Computed values

Formula  Space group  System  Theory  Remark  Result  measured
Ba$_2$NbSnO$_6$  Pmm2  -  DFT-PBE  -  density of states within about 0.2 eV of the Fermi level 0.111 states/eV per atom  -
CoNiSi$_4$  P4/mmm  at 3 GPa  DFT-PBEsol  -  lowest optical phonon at the zone centre (negative if imaginary) 188.2 cm⁻¹  -
C15 HfCo2  Fd-3m  -  DFT-PBE  -  lattice constant a 6.893 Å; density 12.02 g/cm³; mean distance to the nearest neighbour 2.577 Å; shortest distance from Hf to its first shell of neighbours 2.858 Å; longest distance from Hf to its first shell of neighbours 2.985 Å  a = 6.898 Å (diffraction)
FePd$_2$Pt  Pmmm  -1.6% uniaxial strain along [010]  SevenNet-l3i5 (machine-learned potential)  -  energy relative to the unstrained cell 1.966 meV/atom; uniaxial stress, positive in tension -2.678 GPa  -
ordered Ge$_{0.125}$Si$_{0.875}$C  P3m1  -  PET-OMat-S (machine-learned potential)  without LO-TO splitting  top optical phonon 900 cm⁻¹  -
ordered W$_{0.5}$Mo$_{0.5}$  Amm2  +1.5% uniaxial strain along [010], other dimensions held  DFT (r2SCAN)  -  density of states within about 0.2 eV of the Fermi level 0.467 states/eV per atom  -
La$_2$MnAlO$_6$  P4/mmm  at 8 GPa  DFT (r2SCAN)  -  density of states within about 0.2 eV of the Fermi level 0.079 states/eV per atom; spin polarisation near the Fermi level 73.39 %; largest spin moment on one atom 3.234 μB  -
2H delafossite copper indium oxide  -  +1.2% shear strain between [11-20] and [0001]  DFT-PBE  -  energy relative to the unstrained cell 0.131 meV/atom; shear stress 0.225 GPa  -
manganese diboride (MnB$_2$)  P6/mmm  -1.5% biaxial strain in the (0001) plane  DFT-PBEsol  -  net moment 0.00 μB per atom  unstrained MnB2 (AlB2 type, P6/mmm): saturation moment per atom 0.0833 μB (bulk magnetic measurements)
potassium orthovanadate (K$_3$VO$_4$)  I-42m  -  DFT-PBEsol  doubtful  hole mass (harmonic mean over directions) 5.388 m_e  -
MgCdZnO$_3$  P3m1  -  HSE06@PBE  -  calculated band gap 2.72 eV  -
ordered W$_{0.75}$Mo$_{0.25}$S$_2$  P-6m2  +2.4% uniaxial strain along [0001]  GFN1-xTB (tight binding)  -  volume 17.5 Å³ per atom  -
fcc copper  -  +0.8% uniaxial strain along [111]  DFT-PBE  -  density of states within about 0.2 eV of the Fermi level 0.292 states/eV per atom; mean Fermi velocity 11.01 10⁵ m/s; energy relative to the unstrained cell 0.402 meV/atom; uniaxial stress, positive in tension 1.446 GPa  -
LiBaGaF$_6$  P-31c  +0.5% uniaxial strain along [0001]  DFT-PBE  -  energy relative to the unstrained cell 0.022 meV/atom; uniaxial stress, positive in tension 0.290 GPa  -
potassium iodide (KI)  -  2D slab  HSE06@PBE  -  calculated smallest direct gap 4.957 eV  -
YMoSe$_3$  P3m1  +3.6% biaxial strain in the (0001) plane  PBE+D3(BJ)  -  density of states within about 0.2 eV of the Fermi level 0.430 states/eV per atom; spin polarisation near the Fermi level -41.74 %; largest spin moment on one atom 1.626 μB; energy relative to the unstrained cell 7.139 meV/atom; mean in-plane stress, positive in tension 1.368 GPa  -
cubic tungsten trioxide  -  -1.5% uniaxial strain along [110]  DFT-PBE  -  volume 13.9 Å³ per atom  unstrained WO3 (P21/c): volume 13.24 Å³/atom (diffraction)
aluminum tantalate (AlTaO$_4$)  Pnc2  -  SevenNet-l3i5 (machine-learned potential)  -  energy of formation -2.88 eV per atom  -
ordered Ca$_{0.5}$Sr$_{0.5}$O  P4/mmm  -  SevenNet-l3i5 (machine-learned potential)  -  volume 17.7 Å³ per atom  -
InGaPAs  R3m  -0.75% biaxial strain in the (0001) plane  GFN1-xTB (tight binding)  without LO-TO splitting  top optical phonon 319 cm⁻¹  -
Cr$_3$ZrCN$_3$  P3m1  -  DFT-PBE  -  net moment 0.11 μB per atom  -
M-yttrium tantalate  C2/c  -  WC  doubtful: it includes the strain energy of another functional's geometry  energy of formation -3.34 eV per atom  formation enthalpy -2067 kJ/mol, or -3.571 eV/atom (powder, 298 K, oxide melt solution calorimetry)
ordered ZnS$_{0.75}$Se$_{0.25}$  P3m1  -1% uniaxial strain along [0001]  DFT (LDA)  -  hole mass (harmonic mean over directions) 0.357 m_e; energy relative to the unstrained cell 0.980 meV/atom; uniaxial stress, positive in tension -1.309 GPa  -
Mg2Pd3O8  P63mc  +2.25% shear strain between [1-100] and [0001]  DFT-PBEsol  -  mean distance to the nearest neighbour 1.980 Å; shortest distance from Pd to its first shell of neighbours 1.975 Å; longest distance from Pd to its first shell of neighbours 2.033 Å  -
AgCuCoSn  F-43m  -  MACE-MPA-0 (machine-learned potential)  -  energy of formation 0.20 eV per atom  -
In$_2$GaAlN$_4$  P3m1  at 3 GPa  HSE06@PBE  -  calculated smallest direct gap 1.629 eV  -
n = 3 Ruddlesden–Popper Sr$_4$Ti$_3$O$_{10}$  -  -  SevenNet-0 (machine-learned potential)  -  energy of formation -3.15 eV per atom  -
GeSiAs$_2$O  Cc  -3.6% biaxial strain in the (100) plane, other dimensions held  DFT-PBEsol  -  mean electron mass 0.28 electron masses  -
GeSn$_8$C  Imm2  -  DFT-PBE  -  density 5.598 g/cm³; mean distance to the nearest neighbour 2.672 Å; lattice constant a 4.379 Å; lattice constant b 4.403 Å; lattice constant c 31.83 Å; mean distance from the Sn site to its 4 nearest neighbours 2.763 Å  -
ordered InP$_{0.5}$As$_{0.5}$  P-4m2  -2% uniaxial strain along [001]  SevenNet-l3i5+D3(BJ) (machine-learned potential)  -  volume 26.9 Å³ per atom  -
ordered In$_{0.5}$Al$_{0.5}$As  Pmn2$_1$  -  RPBE+D3  -  mean electron mass 0.06 electron masses  -
TaPt$_3$S$_6$Se$_2$  P2/m  -  PBE+D3(BJ)  -  lattice constant a 5.224 Å; lattice constant b 3.562 Å; lattice constant c 12.20 Å; density 8.166 g/cm³; mean distance to the nearest neighbour 2.430 Å; β of the conventional cell 90.20 °  -